First-principles data

Calculations on CsCl-type AuZn with BLYP yield an atomic volume of 18 Å³ per atom. In the lab, AuZn (Pm-3m) shows a volume of 15.58 Å³/atom (diffraction). With GGA-PBEsol, we obtain for ScInN2 (R-3m) (+2% biaxial strain in the (10-10) plane) an atomic volume of 12 Å³ per atom.